DFT results

Au₄TiMg (space group Cmmm) | PBEsol | Debye characteristic temperature from elastic data 235.8 K
(110) Cu₄Au surface (space group I4/mmm), 7.7 Å thick | r2SCAN | mean nearest-neighbour distance 2.484 angstrom | film thickness measured between the outermost atomic centers 6.126 angstrom | shortest interatomic distance d_min 2.428 angstrom
Nb₆O (space group C2/m), substitutional F on the O site, substitution level 1/4 | PBEsol | ΔE_sub 2.41 eV
Ge₄Si (space group Cm) | GFN1-xTB (tight binding) | calculated largest gap near E_F 0.254 eV | calculated E_gap (HOMO-LUMO) 0.254 eV [measured: Ge0.8Si0.2 (diamond, random alloy, Fd-3m): band gap = 0.85 eV (300 K)]